Q: What does MS-PBEl give for a (0001)-oriented surface of hcp barium metal (P63/mmc, No. 194) (slab thickness = 3.6 Å)?
A: The calculated band-gap energy is 0.00 eV.
As measured, bulk Ba (bcc, Im-3m) has a band gap of 0 eV (a metal, no gap).

Task: estimate the PBEsol result for a neutral W-on-Hf antisite (site 1 of 2) in Hf2 Ir1 O8 W1 (Cmm2, No. 35) (24-atom cell, μi = μi(pure element)).
Answer: E_form 5.21 eV

Q: What does rVV10 give for a free-standing 2D crystal of S5 Se1 Sn3 (P31m, No. 157) (2-layer stack) (remark: doubtful)?
A: The directionally averaged hole effective mass (harmonic mean) is 2.244 mₑ.

Task: estimate the GAM result for Rh replacing Co (site 2 of 2) in Ca1 Co2 P2 (P3221, No. 154) (1 of 12 replaced) (remark: doubtful: it includes the strain energy of another functional's geometry).
Answer: substitution energy -0.73 eV

Q: What does PBEsol give for YbAu2 (I4/mmm)?
A: The volume per atom is 20.1 Å³ per atom.
Experimentally, it has a volume of 19.54 Å³/atom (diffraction).

Q: What does PBEsol give for a thin film exposing the (110) face of indium(III) antimonide (thickness ≈ 8 Å, P substituted for the outermost Sb)?
A: The near-Fermi-level density of states (DOS, window half-width ≈ 0.2 eV) is 1.050 states/eV per atom.

Task: estimate the PBEsol+D3 result for a neutral Al-on-Zn antisite (next to 3 Al and 6 Mg) in Al1 Mg1 Zn1 (P31m, No. 157) (27-atom cell, μi = μi(pure element)) (remark: doubtful: it includes the strain energy of another functional's geometry).
Answer: E_form 0.19 eV

Task: estimate the TASK result for Sn replacing Bi in Bi1 Cr1 S3 (P-1, No. 2) (1 of 6 replaced) (remark: doubtful: the moment doesn't fit the electron count, so bands are partly filled on this k-mesh).
Answer: total spin magnetic moment of the cell 17.33 Bohr magnetons and largest atomic spin magnetic moment 3.397 Bohr magnetons

Task: estimate the PET-OMat-S (machine-learned potential) result for Sb substituting for In (6-fold site) in In3Se4 (R-3m) (1 in 12) (remark: doubtful: it includes the strain energy of another functional's geometry).
Answer: substitution energy 0.75 eV

Task: estimate the r2SCAN result for C1 Si13 (Imm2, No. 44).
Answer: a-axis lattice constant 3.735 Å, lattice parameter b 26.30 Å and c 5.274 Å

Q: What does PBEsol give for FeCo3Ni4 (R3m)?
A: The ΔEf is 0.02 eV/atom.

Task: estimate the rVV10 result for a free-standing 2D crystal of F2 Mn1 S6 (C2/m, No. 12) (layer count 1) (remark: not the ground state).
Answer: ΔEf -0.63 eV/atom

Q: What does rVV10 give for Bi1 I2 O2 Y1 (P4mm, No. 99)?
A: The ΔEf is -2.13 eV/atom.

Task: estimate the HSE06 result for a (100)-oriented surface of Ge2 Ni2 Zr1 (I4/mmm, No. 139) (slab thickness = 7.6 Å).
Answer: work function 4.48 eV

Task: estimate the HSE06+D3(BJ) result for a neutral Pt-on-Se antisite (site 2 of 3) in Pt5 S5 Se3 Te2 (P3m1, No. 156) (45-atom simulation cell).
Answer: near-Fermi-level density of states (DOS, window half-width ≈ 0.4 eV) 0.210 states/eV per atom

Q: What does HSE06 give for a (11-20)-oriented surface of O1 Sc3 (P6322, No. 182) (slab thickness = 13.9 Å)?
A: The work function is 2.91 eV.